Relaxed structures from a DFT study of InN (P63mc) with O on 2.78% of the N sites (8.9×10²⁰ cm⁻³); periodic array of neutral dopants, at the undoped r2SCAN lattice

They can include metastable forms, forms that only their symmetry keeps from distorting, and reference structures, such as a clean host or a free molecule. Many lattices were held, and may come from another functional.

A doped cell (36 In, 35 N and 1 O atoms), relaxed in r2SCAN on the undoped crystal's lattice:
72
Lattice="5.3212 -9.2165 0 -5.3212 -9.2165 0 0 0 -11.4437" pbc="T T T"
O 0 -16.384 -9.292
N -1.776 -13.324 -9.295
N 1.777 -13.325 -9.295
N -3.559 -10.237 -9.295
N 0 -10.241 -9.29
N 3.558 -10.237 -9.294
N -1.782 -7.161 -9.295
N 1.783 -7.161 -9.295
N 0.001 -4.096 -9.294
In 0.001 -14.273 -8.578
In -1.774 -11.265 -8.6
In 1.774 -11.265 -8.599
In -3.492 -8.224 -8.578
In 0 -8.192 -8.599
In 3.492 -8.224 -8.578
In -1.765 -5.116 -8.588
In 1.767 -5.116 -8.589
In 0 -2.056 -8.588
N 0 -14.347 -6.434
N -1.775 -11.265 -6.433
N 1.775 -11.265 -6.432
N -3.556 -8.187 -6.435
N 0 -8.191 -6.433
N 3.557 -8.187 -6.435
N -1.774 -5.12 -6.424
N 1.775 -5.12 -6.424
N 0 -2.048 -6.424
In 0 -16.385 -5.717
In -1.777 -13.311 -5.731
In 1.778 -13.311 -5.731
In -3.548 -10.244 -5.732
In 0.001 -10.241 -5.738
In 3.549 -10.244 -5.731
In -1.771 -7.166 -5.732
In 1.771 -7.166 -5.731
In 0.001 -4.096 -5.731
N 0 -16.385 -3.551
N -1.77 -13.314 -3.564
N 1.772 -13.313 -3.564
N -3.546 -10.238 -3.565
N 0 -10.241 -3.57
N 3.547 -10.238 -3.564
N -1.775 -7.17 -3.565
N 1.776 -7.171 -3.565
N 0.001 -4.096 -3.566
In 0.001 -14.331 -2.873
In -1.771 -11.263 -2.879
In 1.772 -11.263 -2.878
In -3.542 -8.195 -2.873
In 0.001 -8.195 -2.879
In 3.543 -8.195 -2.873
In -1.772 -5.12 -2.88
In 1.773 -5.12 -2.88
In 0.001 -2.049 -2.88
N 0.001 -14.337 -0.686
N -1.772 -11.264 -0.707
N 1.773 -11.264 -0.707
N -3.547 -8.192 -0.686
N 0 -8.194 -0.707
N 3.548 -8.193 -0.686
N -1.772 -5.12 -0.71
N 1.774 -5.12 -0.71
N 0.001 -2.049 -0.71
In 0.001 -16.385 -0.087
In -1.782 -13.309 -0.024
In 1.784 -13.309 -0.024
In -3.548 -10.25 -0.024
In 3.549 -10.251 -0.023
In 0 -10.24 -0.018
In -1.766 -7.162 -0.024
In 1.766 -7.162 -0.024
In 0.001 -4.096 -0.022
